Calculated properties

Task: estimate the r2SCAN meta-GGA result for Sc4CuC2Bi [P-6m2].
Answer: volume 17 Å³/atom

Q: What does r2SCAN+rVV10 give for SrTeS3 [P212121]?
A: The volume is 25 Å³/atom.

Q: What does r2SCAN+rVV10 give for K3NdAs2S8 [C2/c]?
A: The volume is 27 Å³/atom.
When it is measured, the volume is 27.57 Å³/atom (180 K, diffraction).

Task: estimate the r2SCAN meta-GGA result for MgGe2 [R-3m].
Answer: volume 21 Å³/atom